Computed values

Compound & Symmetry & expt. & Theory & Incompressibility [GPa] \\
\hline
Cu$_{2}$ZnGeTeS$_{3}$ & P1 & - & r²SCAN+rVV10 & 76 \\
tetragonal HgSnTe₄Tl₂ & I4̄2m & - & r²SCAN+rVV10 & 27 \\
V2Al & Fmmm & - & r²SCAN & 120 \\
barium nickel tungstate & Fm-3m & - & r²SCAN & 145 \\
SrYScTe$_{4}$ & Pnma & - & r²SCAN+rVV10 & 47 \\
Ti$_{7}$Ni$_{3}$ & P4/mmm & - & r²SCAN & 145 \\
Rb2LiRuH6 & P-3m1 & - & r²SCAN & 17 \\
CaLaC & R3m & - & r²SCAN & 30 \\
barium fluosilicate & R-3m & - & r²SCAN & 62 \\
BaCoN & Pnma & - & r²SCAN & 54 \\
Y$_{5}$Mo$_{2}$O$_{12}$ & C2/m & - & r²SCAN & 171 \\
CeTiGe & I4/mmm & - & r²SCAN & 73 \\
Rh$_{6}$CuGa$_{5}$ & Cmmm & - & r²SCAN & 214 \\
ErPdGa$_{5}$ & P4/mmm & - & r²SCAN & 89 \\
K2Cu(SeO4)2·6H2O & P21/c & - & r²SCAN+U+rVV10 & 29 \\
α-gallium sesquioxide & R-3c & bulk modulus = 220 GPa (powder, synchrotron X-ray diffraction in a diamond-anvil cell) & r²SCAN & 235 \\